Simulation summary

formula  space group  system  theory  remark  result  experimental value
alpha′-gallium sesquisulfide  Cc, No. 9  -  HSEsol  -  calculated band gap 2.9 eV  band gap 3.2 eV
ordered ScRh$_{2}$Ga$_{0.5}$Al$_{0.5}$  P4/mmm, No. 123  -  HSE06  -  frequency of the lowest Γ-point optical mode (negative values denote imaginary frequencies) 141.9 cm-1  -
Li2MnCl4  I-4  spins parallel  BEEF-vdW  -  atomic volume 25 Å^3/atom  -
HfLi$_{2}$K$_{2}$S$_{4}$  C2/m, No. 12  at the lattice parameters of K$_{2}$Li$_{2}$HfSe$_{4}$  HSE06  -  calculated band gap 2.7 eV  -
In$_{4}$Mn$_{2}$Sc  I4/mmm, No. 139  -  MACE-MPA-0 (machine-learned potential)  -  B$_{0}$ 62 GPa  -
AlCo$_{4}$Mn$_{2}$Ge  R$\bar{3}$m, No. 166  -  PET-OMat-S (machine-learned potential)  -  atomic volume 12 Å^3/atom  -
LaCsOTe  R3m, No. 160  -  PBEsol  -  ΔH$_{f}$ -1.9 eV/atom  -
CrIr3  P63/mmc  +2.25% uniaxial strain along [0001], other dimensions held  PBEsol+DMFT  -  largest screened d-shell local moment in the paramagnetic phase 0.500 Bohr magnetons; maximum equal-time d-shell moment 2.107 Bohr magnetons; quasiparticle mass renormalization 1.264  -
digallium pentatelluride  I4/m, No. 87  uniaxial strain ε = +3% along [100]  PBEsol  -  atomic volume 31 Å^3/atom  -
C$_{26}$H$_{16}$Se$_{2}$  P2/c, No. 13  -  HSE06+D3(BJ)  doubtful  hole effective mass m$_{h}$* harmonically averaged over directions 3.788 m_0  -
MnLiKCl$_{6}$  P312, No. 149  -  LDA  doubtful: it includes the strain energy of another functional's geometry  ΔH$_{f}$ -1.5 eV/atom  -
ZnSnSi$_{2}$O$_{6}$  R3, No. 146  at the lattice parameters of SnZnGe$_{2}$O$_{6}$  r2SCAN+rVV10  -  mean distance to the closest neighbouring atom 1.879 Å; average Si-site bond length (6 nearest neighbors) 1.838 Å  -
alpha-TeO2  P41212  +1% uniaxial strain along [001]  PBEsol  -  atomic volume 15 Å^3/atom  unstrained TeO2 (P41212): volume 14.66 Å³/atom (diffraction)
BiSn$_{2}$Pd$_{8}$  C2/m, No. 12  uniaxial strain ε = +1.6% along [100]  PET-OMAD-S (machine-learned potential)  -  strain energy 0.996 meV/atom; σ (uniaxial, tension positive) 1.190 GPa  -
In5Ga3N8  C2/m  -  r2SCAN+SOC  -  calculated band gap 0.7 eV  -
L12 TiPt3  Pm-3m  -1% uniaxial strain along [110]  r2SCAN  doubtful  electronic DOS in a window of about ±0.2 eV centered on the Fermi energy 0.383 states/eV per atom; average band velocity magnitude at E$_{F}$ 2.685 10⁵ m/s  -
ordered CsK$_{0.5}$Rb$_{0.5}$Se$_{3}$  Cm, No. 8  -  HSE06  -  calculated band gap 1.8 eV  -
W2Au  C2/m  -  r2SCAN  -  B$_{0}$ 242 GPa  -
HfNaPO$_{5}$  C2/c, No. 15  -  r2SCAN  doubtful  hole effective mass m$_{h}$* harmonically averaged over directions 0.904 m_0  -
NbZr$_{2}$Sb  P4/mmm, No. 123  -  HSE06  -  calculated band gap 0.0 eV  -
Cr7Pb  I4/mmm  -  r2SCAN  doubtful: it relaxed to a cell whose proportions differ from the given one's by over 8%  elastic constant C$_{13}$ 56.50 GPa; elastic constant C$_{33}$ 134.2 GPa; elastic constant C$_{44}$ 64.12 GPa; maximum local spin moment 4.112 Bohr magnetons; ν$_{VRH}$ 0.214; longitudinal wave speed c$_{L}$ in a polycrystal 4.824 km s⁻¹  -
C$_{4}$Br$_{2}$F$_{6}$Te  C2/c, No. 15  at 3 GPa  HSE06+D3  -  calculated smallest valence-to-conduction band gap at the same k-point 3.376 eV  -
Cr$_{2}$Ta$_{2}$Ti$_{2}$C$_{3}$  C2/m, No. 12  -  MACE-MPA-0 (machine-learned potential)  -  atomic volume 12 Å^3/atom  -
ordered InTe$_{0.5}$Se$_{0.5}$  P$\bar{6}$m2, No. 187  -  PET-OMat-S+D3(BJ) (machine-learned potential)  without LO-TO splitting  ω$_{max}$(Γ) 210 cm-1  -
B$_{7}$As$_{3}$Sb$_{4}$  R3, No. 146  biaxially strained by -2.4% in the (0001) plane  HSE06  -  calculated band gap 1.3 eV  -
Cr7Ga3  C2/m  -  PBEsol  doubtful  atomic volume 12 Å^3/atom  -
V7Ru  I4/mmm  -  PBEsol  -  B$_{0}$ 220 GPa  -
ordered GaSe$_{0.75}$S$_{0.25}$  P6$_{3}$mc, No. 186  -  EV93  -  hole effective mass m$_{h}$* harmonically averaged over directions 0.418 m_0  -
Nb$_{4}$O$_{5}$  P4$_{2}$/nmc, No. 137  biaxially strained by -0.8% in the (110) plane  r2SCAN  -  atomic volume 12 Å^3/atom  unstrained Nb4O5 (P42/nmc): volume 11.83 Å³/atom (diffraction)
selenium  C2/c, No. 15  biaxially strained by -0.5% in the (001) plane  rev-vdW-DF2  -  hole effective mass m$_{h}$* harmonically averaged over directions 0.897 m_0; strain energy 0.203 meV/atom; mean in-plane stress σ$_{∥}$ (positive = tensile) -0.157 GPa  unstrained Se (trigonal, P3121): hole mass 1.4 m_e (density-of-states)
AlCuAg$_{2}$Sc$_{4}$  R$\bar{3}$m, No. 166  -  SevenNet-0 (machine-learned potential)  -  ΔH$_{f}$ -0.3 eV/atom  -
AgCu$_{7}$  Fm$\bar{3}$m, No. 225  -  EAM (force field)  without LO-TO splitting  ω$_{max}$(Γ) 263 cm-1  -